Simulation summary

formula & space group & case & method & remark & result & lab value \\
\hline
ordered Sc0.75Al0.25N & P2_1/m, No. 11 & -3.6% biaxial strain in the (001) plane & PET-MAD-S 1.6 (machine-learned potential) & - & energy relative to the unstrained structure 47.62 meV atom⁻¹; average in-plane stress (tensile positive) -21.38 GPa & - \\
ordered In0.75Ga0.25Se0.75S0.25 & P3m1, No. 156 & - & vdW-DF-cx & - & CBM effective mass 0.07 m_0 & - \\
NiWSi4 & F222 & - & PBEsol & - & calculated bandgap 0.00 eV & - \\
LaBiAl2O6 & R32 & - & r²SCAN & - & CBM effective mass 0.32 m_0 & - \\
Co3Hf3Ge2Si & P-6, No. 174 & - & PBEsol & - & Fermi-level density of states 0.723 states/eV per atom & - \\
Zr3CN & R-3, No. 148 & +1.6% uniaxial strain along [0001] & r²SCAN & - & lattice constant a 5.676 Å; c 16.23 Å; theoretical density 6.595 g/cm3; mean nearest-neighbour (NN) spacing 2.299 Å; minimum distance from N to its nearest neighbors 2.299 Å; longest N–X distance (X = first-shell neighbor) 2.330 Å & - \\
molybdic oxide-II & - & - & LDA & - & cell volume per atom 11.9 Å^3/atom & MoO3 (Pnma): volume = 12.69 Å³/atom (diffraction) \\
Ti2LaKO6 & Pmm2, No. 25 & - & MACE-MPA-0 (machine-learned potential) & - & E_f -3.20 eV atom⁻¹ & - \\
Ni2Hf3Si3 & Cmcm, No. 63 & +1.6% biaxial strain in the (010) plane & PBEsol & - & average DOS within approximately ±0.4 eV of the Fermi level 0.542 states/eV per atom; energy relative to the unstrained structure 6.694 meV atom⁻¹; average in-plane stress (tensile positive) 4.446 GPa & - \\
Mo3Nb & Cmmm, No. 65 & - & PBEsol & - & transverse sound velocity vt of the polycrystalline aggregate 3.316 km s⁻¹; elastic Debye temperature θD 440.0 K & - \\
ordered Nb0.75Ta0.25O2 & C222, No. 21 & at 8 GPa & PBEsol & doubtful: the average over energy may be far from the value at the Fermi level itself, and can even change the other way & average DOS within approximately ±0.4 eV of the Fermi level 0.195 states/eV per atom & - \\
TiWO4 & I-4m2, No. 119 & +3% biaxial strain in the (001) plane & PBEsol+U & - & calculated bandgap 0.00 eV & - \\
wurtzite GaN & P63mc & +2% biaxial strain in the (0001) plane & GLLB-SC & - & hole conductivity effective mass (directional harmonic mean) 0.412 m_0 & unstrained GaN (P63mc): hole mass = 0.6 m_e (300 K) \\
ordered In0.5Ga0.5S0.25Se0.75 & P3m1, No. 156 & - & vdW-DF & - & E_f -0.61 eV atom⁻¹ & - \\
B8N7P & Pm, No. 6 & +0.8% uniaxial strain along [010] & PET-MAD-S 1.6 (machine-learned potential) & - & cell volume per atom 6.6 Å^3/atom & - \\
ordered Ga0.25Al0.75As & Cm, No. 8 & - & PET-MAD-S 1.6 (machine-learned potential) & - & cell volume per atom 22.9 Å^3/atom & - \\
TaNbCSi & R3m, No. 160 & - & PBE & - & theoretical density 9.164 g/cm3; mean nearest-neighbour (NN) spacing 2.326 Å; lattice constant a 3.163 Å; c 19.70 Å; mean distance d_avg of the 3 nearest atoms from the Nb site 2.187 Å & - \\
Ge4SSe2Te & Pm & Pm order with 44% unlike pairs & rev-vdW-DF2 & - & energy per atom referenced to the Pm-ordered phase with 22% unlike pairs 1.390 meV atom⁻¹ & - \\
Ta4WTiC6 & P3m1 & - & PET-OMAD-S (machine-learned potential) & - & lowest zone-center optical phonon frequency (negative if imaginary) 60.52 cm^-1 & - \\
Zn4MgCaAs4 & P2/m, No. 10 & +1.5% shear strain between [100] and [010] & HSE06 & - & calculated bandgap 0.76 eV & - \\
In2BAlN4 & I-4, No. 82 & +1% biaxial strain in the (001) plane & PBEsol & - & (001) out-of-plane strain -1.271 % & - \\
ordered Mg0.5Cd0.5Te & R3m, No. 160 & +1.5% biaxial strain in the (0001) plane & PBEsol & without LO-TO splitting & highest phonon wavenumber at q = 0 (without LO–TO splitting) 245 cm^-1 & - \\
AlLaSi & I4_1md, No. 109 & +2% biaxial strain in the (001) plane, other dimensions held & PBE & - & mean nearest-neighbour (NN) spacing 2.734 Å; minimum distance from Al to its nearest neighbors 2.463 Å; longest Al–X distance (X = first-shell neighbor) 2.514 Å & - \\
rock-salt tantalum monocarbide & - & - & WC & - & average DOS within approximately ±0.2 eV of the Fermi level 0.317 states/eV per atom; ⟨vF⟩ 9.525 10⁵ m/s & - \\
Nb4TaCN4 & P3m1, No. 156 & +2.25% shear strain between [11-20] and [0001] & PBE & - & mean nearest-neighbour (NN) spacing 2.208 Å; minimum distance from Ta to its nearest neighbors 2.198 Å; longest Ta–X distance (X = first-shell neighbor) 2.261 Å & - \\
Bi & C2/m & - & PBEsol & - & cell volume per atom 32.3 Å^3/atom & Bi (R-3m): volume = 35.39 Å³/atom (diffraction) \\
Al2Li3Pd3 & Pmm2, No. 25 & - & PBE & - & cell volume per atom 14.4 Å^3/atom & - \\
ReTiS2Se2 & P3m1, No. 156 & on the lattice of SnReS2Se2 & PBEsol & - & calculated bandgap 0.00 eV & - \\
dizinc stannate & Pbam, No. 55 & - & PBE & doubtful & static dielectric constant κ 18.9 & - \\
ordered Mo0.75W0.25Se2 & Pmm2, No. 25 & +1.5% biaxial strain in the (010) plane, other dimensions held & GFN1-xTB (tight binding) & - & CBM effective mass 0.99 m_0 & - \\
SnO & Fm-3m & - & PBEsol & - & theoretical density 7.032 g/cm3; mean nearest-neighbour (NN) spacing 2.515 Å; lattice constant a 5.030 Å; mean distance d_avg of the 6 nearest atoms from the O site 2.515 Å & SnO (cubic or tetragonal): density = 6.446 g/cm³ \\
SnSi5C6 & P3m1, No. 156 & +1.5% biaxial strain in the (10-10) plane & r²SCAN & - & calculated bandgap 1.04 eV & - \\